First-principles data

| Formula | Space group | Theory | Volume at 300 K with vibrations by r2SCAN [Å³ per atom] | measured |
|---|---|---|---|---|
| Mg2Pd5 | C2/m | r²SCAN, at 300 K with vibrations | 15.57 | - |
| Sn2GaGd | P4/mmm | r²SCAN, at 300 K with vibrations | 24.33 | - |
| Zn2Au4Sc3 | Amm2 | r²SCAN, at 300 K with vibrations | 18.62 | - |
| TaInS2 | P-6m2 | r²SCAN, at 300 K with vibrations | 21.25 | - |
| Ti4CoS8 | C2/m | r²SCAN, at 300 K with vibrations | 17.96 | - |
| MgBaSi | P4/nmm | r²SCAN, at 300 K with vibrations | 28.82 | volume 27.88 Å³/atom (diffraction) |